First-principles data

Ba2ZnWO6 (Fm-3m) by vdW-DF2 => unit cell dimension a 8.350 Å; vs measured: a = 8.118 Å (diffraction)
Ca5(BO3)3F (Cm) by revPBE => unit cell dimension a 8.258 Å, lattice constant b 16.384 Å, unit cell dimension c 3.612 Å, lattice angle β 100.88 degrees; vs measured: a = 8.129, b = 16.051, c = 3.539 Å (diffraction structure determination, on the paper's own axes)
InSb2Se4Br (C2/m) by MS2 => unit cell dimension a 21.160 Å, lattice constant b 4.010 Å, unit cell dimension c 12.164 Å, lattice angle β 119.86 degrees; vs measured: a = 20.772, b = 4.002, c = 11.939 Å (293 K, X-ray diffraction, on the paper's own axes)
BaFeF4 (Cmc2_1) by HSEsol => unit cell dimension a 4.226 Å, lattice constant b 14.851 Å, unit cell dimension c 5.673 Å; vs measured: a = 4.24 Å (on the paper's own axes)
Heusler Ni2NbAl by r²SCAN+D4 => unit cell dimension a 5.934 Å; vs measured: a = 5.97 Å
In2BP3O12 (P6_3/m) by HSE06 => unit cell dimension a 8.252 Å, unit cell dimension c 7.815 Å; vs measured: a = 8.17, c = 7.737 Å (293 K, diffraction)
HoCoO3 (Pnma) by RPBE => unit cell dimension a 5.539 Å, lattice constant b 7.444 Å, unit cell dimension c 5.179 Å; vs measured: a = 5.416, b = 7.375, c = 5.144 Å (diffraction, on the paper's own axes)
ErVO4 (I4_1/amd) by B3LYP => unit cell dimension a 7.120 Å, unit cell dimension c 6.282 Å; vs measured: a = 7.095, c = 6.271 Å (single crystal, single-crystal X-ray diffraction)
Bi2O2Se (I4/mmm) by BEEF-vdW => unit cell dimension a 3.954 Å, unit cell dimension c 12.522 Å; vs measured: a = 3.88, c = 12.16 Å (tetragonal layered)
W (Im-3m) by LAK => unit cell dimension a 3.200 Å; vs measured: a = 3.165 Å (bcc, 298 K)
marshite (CuI) by LAK => unit cell dimension a 6.165 Å; vs measured: a = 6.051 Å (marshite, sphalerite type, 299 K, X-ray diffraction)
helvite (Be3Mn4Si3O12S) by optB86b-vdW => unit cell dimension a 8.263 Å; vs measured: a = 8.294 Å (helvine)
rock-salt NaF (Fm-3m) by rev-vdW-DF2 => unit cell dimension a 4.650 Å; vs measured: a = 4.62 Å (298 K, x-ray diffraction)
Nb5Si3 (I4/mcm) by HSE06+D3 => unit cell dimension a 6.462 Å, unit cell dimension c 11.684 Å; vs measured: a = 6.57, c = 11.881 Å (tetragonal)
zinc-blende BeSe (F-43m) by GGA-PBE => unit cell dimension a 5.186 Å; vs measured: a = 5.13 Å (sphalerite)
Ni3TeO6 (R3) by MS2 => unit cell dimension a 5.097 Å, unit cell dimension c 13.766 Å; vs measured: a = 5.103, c = 13.755 Å (diffraction)
Ag5IO6 (R-3c) by vdW-DF2 => unit cell dimension a 6.181 Å, unit cell dimension c 33.500 Å; vs measured: a = 5.937, c = 32.147 Å (diffraction)
GdCd4O(BO3)3 (Cm) by vdW-DF3-opt2 => unit cell dimension a 7.937 Å, lattice constant b 15.729 Å, unit cell dimension c 3.531 Å, lattice angle β 99.88 degrees
K2O2 (Cmce) by r²SCAN => unit cell dimension a 6.692 Å, lattice constant b 6.956 Å, unit cell dimension c 6.451 Å; vs measured: a = 6.736, b = 7.001, c = 6.479 Å (diffraction, on the paper's own axes)
t-ZrO2 by r²SCAN => unit cell dimension a 3.601 Å, unit cell dimension c 5.228 Å; vs measured: a = 5.11 Å (tetragonal, face-centred fluorite-type cell)
K2SO4 (Pnma) by r²SCAN => unit cell dimension a 7.452 Å, lattice constant b 5.736 Å, unit cell dimension c 10.034 Å; vs measured: a = 7.476, b = 5.763, c = 10.071 Å (diffraction, on the paper's own axes)
Nb3Au (Pm-3n) by HSEsol => unit cell dimension a 5.169 Å; vs measured: a = 5.203 Å (A15, arc-melted, annealed in vacuum 1 week at 1400 C)
EuCd2P2 (P-3m1) by rVV10 => unit cell dimension a 4.384 Å, unit cell dimension c 7.094 Å; vs measured: a = 4.325, c = 7.177 Å (trigonal CaAl2Si2-type, 298 K, XRD)
HfAu (P4/nmm) by rev-vdW-DF2 => unit cell dimension a 3.485 Å, unit cell dimension c 6.317 Å; vs measured: a = 3.46 Å (TiCu type (B11))